## Cs2PdF3Br (#38)
HSE06 results
energy of formation: -2.10 eV/atom

## MgSnGeO5 (#15)
r2SCAN results
hole mass (harmonic mean over directions): 2.274 m_e

## Cu2SnSiP4 (Ama2)
PBEsol results
energy relative to the I-4 order: 8.879 meV/atom

## cubic perovskite barium bismuthate, under 4 GPa
LDA results
calculated band gap: 0.00 eV

## C2As2F12N2Te4 (P21/c), at 0.5 GPa
r2SCAN+D3(BJ) results
remark: doubtful
hole mass (harmonic mean over directions): 3.691 m_e

## SnGe3 (#160), under 1 GPa
r2SCAN results
calculated band gap: 0.00 eV

## CaSbAsO6 (#149)
MACE-MPA-0 (machine-learned potential) results
volume: 12.9 Å³/atom

## Sr2NiO3F (#129)
PET-OMat-S (machine-learned potential) results
elastic constant C44: 41.62 GPa
Poisson's ratio (Hill average): 0.285
longitudinal speed of sound in a polycrystal: 5.452 km/s
transverse speed of sound in a polycrystal: 2.988 km/s
elastic Debye temperature: 411.8 K

## TiVO4 (Pmc21)
MACE-MPA-0 (machine-learned potential) results
lowest optical phonon at the zone centre (negative if imaginary): -83.67 cm⁻¹

## Mg2InBi5 (#139)
PBEsol results
remark: without LO-TO splitting
top optical phonon: 124 cm-1

## strontium oxide (SrO) (#194), biaxial ε_∥ = +1%, (11-20) plane
PET-OMat-S+D3(BJ) (machine-learned potential) results
volume: 17.1 Å³/atom
measured: unstrained SrO (Fm-3m): volume 17.19 Å³/atom (298 K, diffraction)

## TbNiC2 (Amm2)
MS-B86bl results
density of states within about 0.2 eV of the Fermi level: 0.885 states/eV per atom
mean Fermi velocity: 1.336 10⁵ m/s
spin polarisation near the Fermi level: -71.08 %
largest spin moment on one atom: 5.767 μB

## SnWSe4 (P2/m)
revTPSS results
density of states within about 0.2 eV of the Fermi level: 0.366 states/eV per atom

## anti-CdI2-type tantalum hemicarbide, biaxial ε_∥ = -1.5%, (11-20) plane
PBEsol results
volume: 13.4 Å³/atom
measured: unstrained Ta2C (P-3m1): volume 13.77 Å³/atom (293 K, diffraction)

## zinc-blende ZnSe (F-43m), started as R3m
r2SCAN results
volume: 22.7 Å³/atom
measured: volume 22.76 Å³/atom (diffraction)

## MoCo3Si5 (#156)
PBEsol results
elastic constant C33: 329.6 GPa
elastic constant C44: 87.85 GPa
Poisson's ratio (Hill average): 0.306
longitudinal speed of sound in a polycrystal: 7.395 km/s
transverse speed of sound in a polycrystal: 3.910 km/s
elastic Debye temperature: 553.4 K